| formula | space group | method | remark | E_f [eV/atom] | experiment |
|---|---|---|---|---|---|
| La2Ni4P3 | I-4m2 | MACE-MPA-0 (machine-learned potential) | - | -0.95 | - |
| L12 Fe3Al | - | LDA | - | -0.17 | Fe3Al (Fm-3m): formation enthalpy -78 kJ/mol (assessed experimental data) |
| Ti2CoPt2Si4 | P-3m1, no. 164 | PBEsol | - | -0.69 | - |
| CsCdCl2Br | P4/mmm, no. 123 | PET-OMAD-S+D3(BJ) (machine-learned potential) | - | -1.57 | - |
| RuGa2 | P4/mmm | HSE06 | doubtful: it includes the strain energy of another functional's geometry | -0.35 | RuGa2 (Fddd): formation enthalpy -123 kJ/mol (give or take 0.017, by direct synthesis calorimetry) |
| Y2NiPdSi | Imm2, no. 44 | r2SCAN | - | -0.80 | - |
| Li2PbSnS2Se2 | P-421m, no. 113 | HSE06 | - | -0.86 | - |
| WPtS3Te | P3m1, no. 156 | r2SCAN+rVV10 | - | -0.39 | - |
| C7H7NO2Se4 | P21/c, no. 14 | rMS-RPBEl | doubtful: it includes the strain energy of another functional's geometry | 0.00 | - |
| InCoSb | F-43m, no. 216 | SevenNet-0 (machine-learned potential) | - | -0.07 | - |
| VSnPtS6 | P3m1, no. 156 | PET-OMat-S (machine-learned potential) | doubtful: it includes the strain energy of another functional's geometry | -0.47 | - |
| KHgBr3 | Pm-3m | PBEsol | - | -1.05 | KHgBr3 (phase not stated): formation enthalpy -550.2 kJ/mol |
| Ta5C3P2 | R-3m, no. 166 | PET-OMat-S (machine-learned potential) | - | -0.71 | - |
| PtPdNiGa | Pmmm, no. 47 | HSE06 | doubtful: it includes the strain energy of another functional's geometry | -0.64 | - |
| WCoNi2Si5 | Imm2, no. 44 | SCAN | doubtful: it includes the strain energy of another functional's geometry | -0.25 | - |
| Li8Ba2Bi3Sb | Pm, no. 6 | r2SCAN | doubtful: it includes the strain energy of another functional's geometry | -0.85 | - |
| Pd2Ni2GeSi | P4mm | RPA@r2SCAN | - | -0.51 | - |
| AlGaN2 | P3m1 | PET-OMAD-S (machine-learned potential) | - | -1.05 | - |
| La2GaAl2Sb | P-6m2, no. 187 | optB88-vdW | doubtful: it includes the strain energy of another functional's geometry | -0.61 | - |
| CoNi2Cd | P4/mmm, no. 123 | RPA@PBEsol | doubtful: it includes the strain energy of another functional's geometry | 0.08 | - |
| Rh2CoPb | I4/mmm, no. 139 | SevenNet-l3i5 (machine-learned potential) | - | 0.11 | - |
| Mn3VRh4 | Im-3m, no. 229 | PBEsol | - | -0.13 | - |
| Pb7Si | P-4m2, no. 115 | r2SCAN | - | 0.26 | - |
| ZnAl4As4S | R3m | HSE06 | - | -0.70 | - |
| Cu3W13 | Amm2, no. 38 | rev-vdW-DF2 | doubtful: it includes the strain energy of another functional's geometry | 0.26 | - |
| Rb2KCu3As2 | R-3m, no. 166 | r2SCAN+D3(BJ) | doubtful: it includes the strain energy of another functional's geometry | -0.33 | - |
| CoPdAs | P4/nmm, no. 129 | PBEsol | - | -0.40 | - |
| Pb2MgSn2Se5 | R-3m, no. 166 | mBEEF | doubtful: it includes the strain energy of another functional's geometry | -0.56 | - |
| Ca3MgC4N8 | R-3m, no. 166 | HSE06 | - | -0.83 | - |
| CrP2 | P-6m2 | RPA@r2SCAN | - | -0.35 | - |
| WLi6 | Fm-3m, no. 225 | OFR2 | doubtful: a missing or small moment may come from starting with too little spin, or none | 0.79 | - |
| MoSe2 | C2/m, no. 12 | PET-MAD-S 1.6 (machine-learned potential) | doubtful: it includes the strain energy of another functional's geometry | -0.63 | MoSe2 (P63/mmc): formation enthalpy -234.4 kJ/mol (298 K, fluorine combustion calorimetry) |